Q: What does r2SCAN meta-GGA give for a neutral missing S atom in LiScS$_{2}$ (R-3m, No. 166)?
A: The M$_{tot}$(with vacancy) − M$_{tot}$(pristine) is 1.07 μB.

Q: What does r²SCAN+U give for Mg$_{14}$Ga$_{2}$O$_{17}$ (Fmm2, No. 42)?
A: The crystallographic density D$_{x}$ is 3.92 g/cm³.

Task: estimate the r2SCAN meta-GGA result for La$_{12}$HfNi$_{23}$Rh$_{36}$ (P-6m2, No. 187).
Answer: net magnetization 0.0 μB/atom

Task: estimate the r2SCAN meta-GGA result for the (111) ScNiB$_{2}$ surface (Pnma, No. 62) (spin polarisation off).
Answer: γ$_{surf}$ 2.1 J m-2

Task: estimate the HSE06 hybrid DFT result for Ba5Cr5O14 (P-3m1).
Answer: maximum local magnetic moment 2.38 μB, saturation magnetic polarisation J$_{s}$ 0.00 T and FM stabilisation energy against the most favourable competing order -71 meV per magnetic atom
In experiments on it, the ordered moment is 0.9 μB (5-layer polytype, for Cr, 5 K, neutron powder diffraction).

Q: What does r²SCAN+rVV10 give for 1T-TiSeS?
A: The mean atomic volume is 21 A^3/atom.

Q: What does r2SCAN meta-GGA give for C40 titanium disilicide?
A: The modulus of rigidity (G) is 129 GPa and the Young's modulus E is 301 GPa.
In experiments on TiSi2 (Fddd), the shear modulus is 115 GPa and the Young's modulus is 258.9 GPa (293 K).

Q: What does r2SCAN meta-GGA give for the (100) Ca$_{3}$GaO surface (Pm-3m, No. 221) (remark: on the Ca2O side of (100), N next to Ca, H to O)?
A: The dissociative chemisorption energy of NH$_{3}$ with fragments on neighbouring sites at the r²SCAN level is -0.20 eV.

Task: estimate the HSE06 hybrid DFT result for Zn3BeS4 (R3m).
Answer: net magnetization 0.0 μB/atom

Q: What does r2SCAN meta-GGA give for corundum-type titanium(III) oxide?
A: The modulus of rigidity (G) is 96 GPa and the Young's modulus E is 254 GPa.
Experimentally, it has a shear modulus of 94.5 GPa.

Task: estimate the HSE06+D3 result for AsSO$_{4}$F$_{3}$ (P2$_{1}$2$_{1}$2$_{1}$, No. 19).
Answer: calculated minimum direct energy gap 5.42 eV, crystallographic density D$_{x}$ 3.34 g/cm³ and decomposition energy (negative if stable) -8 meV/atom

Q: What does r2SCAN meta-GGA give for the (101) NbRuP surface (Pnma, No. 62)?
A: The γ$_{surf}$ is 2.6 J m-2.

Task: estimate the the study of a defect (r²SCAN, against HSE06's band edges, with one trapped carrier's self-interaction removed) result for a substitutional Cd impurity at the Al site in S12A7 (Sr$_{12}$Al$_{14}$O$_{33}$) (I-4, No. 82).
Answer: defect formation energy (DFE) with E$_{F}$ at the center of the band gap, under defect-favoring growth conditions 0.01 eV

Q: What does HSE06 hybrid DFT give for Ba$_{5}$Sb$_{2}$O$_{2}$ (P4/mmm, No. 123)?
A: The calculated E$_{gap}$ is 0.9 eV.

Q: What does r2SCAN meta-GGA give for rock-salt magnesium oxide?
A: The mean atomic volume is 9 A^3/atom.
Experimentally, it has a volume of 9.34 Å³/atom (300 K, diffraction).

Q: What does RPBE give for Nb$_{2}$Tc (I4/mmm, No. 139)?
A: The DFT-RPBE adsorption energy E$_{ads}$ of H is -0.69 eV, the DFT-RPBE adsorption energy E$_{ads}$ of S is -2.91 eV and the RPBE adsorption energy difference E$_{ads}$(H) − E$_{ads}$(S) is 2.21 eV.

Task: estimate the r²SCAN+rVV10 result for Ag$_{4}$Cu$_{8}$Sb$_{4}$SiTe$_{16}$ (P1, No. 1) (spin polarisation off).
Answer: crystallographic density D$_{x}$ 6.41 g/cm³, cohesive energy per atom 3.09 eV atom⁻¹ and total DOS at the Fermi energy 0.361 per eV per atom

Q: What does r2SCAN meta-GGA give for Ti3NbC4 (R-3m)?
A: The net magnetization is 0.0 μB/atom.

Task: estimate the r2SCAN meta-GGA result for the (001) surface of Ce2Ni5Cu5 (Pmmm).
Answer: O adsorption energy (r2SCAN) -2.49 eV, C adsorption energy (r2SCAN) 1.93 eV and r2SCAN adsorption energy of C relative to that of O 4.423 eV

Task: estimate the r²SCAN+rVV10 result for Sc5Ti3N8 (R-3m).
Answer: calculated E$_{gap}$ 0.0 eV

Q: What does r2SCAN meta-GGA give for the (001) Nb$_{3}$Ni$_{3}$Ga$_{2}$ surface (Cmcm, No. 63)?
A: The non-dissociative H$_{2}$O adsorption energy with the r2SCAN functional is -0.73 eV.

Q: What does r2SCAN meta-GGA give for cadmium uranate (CdUO$_{4}$) (R-3m, No. 166)?
A: The O vacancy formation energy E$_{vac}$ at the surface is 1.53 eV.

Q: What does r²SCAN+U give for NaSmCoWO$_{6}$ (P2$_{1}$, No. 4) (remark: 4f moments left out)?
A: The maximum local magnetic moment is 2.61 μB, the saturation magnetic polarisation J$_{s}$ is 0.00 T and the FM stabilisation energy against the most favourable competing order is -3 meV per magnetic atom.

Task: estimate the r²SCAN+rVV10 result for the (100) surface of Ti7VN8 (Fm-3m).
Answer: γ$_{surf}$ 1.8 J m-2

Q: What does r²SCAN, without spin-orbit coupling, over all directions give for TlScS2 (R-3m)?
A: The average electron effective mass is 0.81 mₑ.

Q: What does r²SCAN+rVV10 give for a neutral missing Se atom in Cs$_{2}$Pt$_{3}$Se$_{4}$ (Fmmm, No. 69)?
A: The M$_{tot}$(with vacancy) − M$_{tot}$(pristine) is 0.00 μB.

Task: estimate the the study of adsorption in HSE06 (starting from r²SCAN+rVV10's structures) result for the (010) ordered GeTe$_{0.2}$Se$_{0.8}$ surface (Cm, No. 8).
Answer: CO adsorption energy (HSE06) -0.05 eV

Task: estimate the r2SCAN meta-GGA result for MgRh2Te4 (C2/m).
Answer: net magnetization 0.0 μB/atom

Task: estimate the r²SCAN+rVV10 result for CsSnSbTe$_{3}$ (P3m1, No. 156).
Answer: bulk modulus K 33 GPa

Task: estimate the HSE06 hybrid DFT result for Ag3PdF6 (P21/c).
Answer: calculated E$_{gap}$ 1.8 eV

Q: What does r2SCAN meta-GGA give for Cs2SrCl4 (I4/mmm)?
A: The net magnetization is 0.0 μB/atom.

Q: What does r2SCAN meta-GGA give for VMnGa$_{5}$ (Cmmm, No. 65)?
A: The mean atomic volume is 15 A^3/atom.